HfSnO4 [Cmmm] was studied in PET-OMat-S (machine-learned potential), where its atomic volume equals 12.7 Å3/atom.
Within DFT-PBE, SeMoO6 [P4/mmm, No. 123] is found to have a D_calc of 4.203 g/cm³, an average distance from each atom to its closest neighbor of 1.876 Å, a unit-cell parameter a of 3.779 Å, a c lattice constant of 7.493 Å and a mean distance d_avg of the 6 nearest atoms from the Se site of 1.878 Å.
Within DFT-HSE06, a 2D slab of Hf3S5Se is found to have an E_vac − E_CBM of 4.85 eV.
RuSe2 [Pa-3] was studied in PET-OMat-S (machine-learned potential), where its bulk modulus B equals 140 GPa.
Within PBEsol+D3(BJ), RbTlO [P4/nmm, No. 129] is found to have a hole effective mass (harmonic mean over directions) of 0.951 m_0.
Li2MgBi [P4/mmm, No. 123] was studied in DFT-PBE, where its bulk modulus B equals 31 GPa.
Within DFT (LDA), MnPtAgSn [F-43m, No. 216] is found to have a density of states N(E) averaged over approximately EF ± 0.2 eV of 0.361 states/eV per atom, a mean Fermi velocity ⟨vF⟩ of 6.259 10⁵ m/s, a near-EF spin polarization of -1.71 % and a max. atomic spin moment ms of 3.556 μ_B.
Na2TaNbO6 [Fm-3m] was studied in PBE0, where its calculated energy gap equals 3.99 eV.
Within RPBE+D3+SOC, AgAlO2 [R3m, No. 160] (remark: doubtful) is found to have a hole effective mass (harmonic mean over directions) of 1.454 m_0.
zinc-blende BP [F-43m] (+3% biaxial strain in the (001) plane, other dimensions held) was studied in GFN1-xTB (tight binding), where its E(ε) − E(0) equals 24.95 meV/atom and its average in-plane stress (σxx + σyy)/2 (tensile > 0) equals 10.46 GPa.
Within DFT-PBE, rhombohedral BiFeO3 [R3c, No. 161] (+0.5% [11-20] uniaxial strain) (remark: not the ground state) is found to have an atomic volume of 12.4 Å3/atom. In the lab, unstrained BiFeO3 (R3c) shows a volume of 12.46 Å³/atom (298 K, diffraction).
Within MACE-MPA-0 (machine-learned potential), WTiSi2 [Pmc21] (remark: doubtful: it relaxed to a cell whose proportions differ from the given one's by over 8%) is found to have a bulk modulus B of 178 GPa.
Within DFT (LDA), PdAu2Ag2Sb [P-4m2, No. 115] (shear strain of +4.5% between the [110] and [001] directions) is found to have a density of states N(E) averaged over approximately EF ± 0.2 eV of 0.418 states/eV per atom, an E(ε) − E(0) of 2.947 meV/atom and a σ_shear of 1.131 GPa.
Within r2SCAN+rVV10, KScHf2O6 [Amm2] (remark: doubtful) is found to have an average electron effective mass of 2.24 m_0.
Co2NiSi6 [P-3m1, No. 164] was studied in DFT-PBEsol, where its atomic volume equals 12.6 Å3/atom.
Within HSE03, NiN6H12O4 [C2/m] is found to have a max. atomic spin moment ms of 1.632 μ_B.